{"formula": "indium gallium aluminum nitride (In3Ga4AlN8)", "sg": "Pm, No. 6", "xc": "PET-OMAD-S (machine-learned potential)", "ΔEf [eV atom⁻¹]": -0.4}
{"formula": "HoBi2O4I", "sg": "P4/mmm, No. 123", "expt.": "volume = 18.15 Å³/atom (diffraction)", "xc": "MACE-MPA-0 (machine-learned potential)", "mean atomic volume [A^3/atom]": 19}
{"formula": "PbMg5S4Se2", "sg": "P3m1", "xc": "PBEsol", "mean atomic volume [A^3/atom]": 25}
{"formula": "C5H5N3Te", "sg": "P-1, No. 2", "xc": "HSE06+D3", "density [g/cm3]": 2.218, "average distance from each atom to its closest neighbor [Å]": 1.207, "a-axis length [Å]": 6.360, "lattice constant b [Å]": 6.654, "c lattice constant [Å]": 8.493, "avg. 1NN shell distance (Te site) [Å]": 2.044}
{"formula": "Cd4S2SeTe", "sg": "C2, No. 5", "xc": "HSE06", "mean atomic volume [A^3/atom]": 29}
{"formula": "intermetallic NbPt2", "sg": "Fd-3m, No. 227", "xc": "r²SCAN+SOC", "calculated band gap [eV]": 0.0}
{"formula": "zinc molybdenum oxide (Zn2MoO4)", "sg": "C2/c, No. 15", "xc": "PBEsol", "calculated Eg (direct) [eV]": 0.611}
{"formula": "NbPtS2Se2", "sg": "Pm, No. 6", "case": "under 2 GPa pressure", "xc": "TPSS", "calculated band gap [eV]": 0.0}